titanium nickel germanide (TiNiGe) (space group P4/nmm, No. 129)
functional: GGA-PBEsol
formation energy: -0.69 eV/atom

barium tin sulfide (BaSn<sub>3</sub>S<sub>4</sub>) (space group Cmmm, No. 65)
functional: GGA-PBEsol
formation energy: -0.83 eV/atom

Zn2CrAl3O8 (space group R-3m)
functional: r²SCAN
formation energy: -2.78 eV/atom

A15 CoV<sub>3</sub>, +2% uniaxial strain along [110]
functional: r²SCAN
calculated band gap: 0.00 eV

Y-Ru-Cu compound Y<sub>2</sub>Ru<sub>3</sub>Cu (space group R-3m, No. 166)
functional: PET-MAD-S 1.6 (machine-learned potential)
remark: without LO-TO splitting
highest zone-center phonon frequency: 247 cm-1

Ti-Al compound Ti<sub>5</sub>Al (space group Cmmm, No. 65), +1.6% biaxial strain in the (001) plane
functional: PET-MAD-S 1.6 (machine-learned potential)
energy relative to the unstrained cell: 3.330 meV/atom
mean in-plane stress, positive in tension: 1.807 GPa

alpha-CF4 (space group C2/c), at 0.5 GPa
functional: DD-PBE0
calculated smallest direct gap: 17.28 eV

C2H8MgN2O4S2 (space group P21/c), at 8 GPa
functional: r2SCAN+D3(BJ)
volume: 9.0 Å³/atom
experiment: C2H8MgN2O4S2 (P21/c) at ambient pressure: volume 12.83 Å³/atom (diffraction)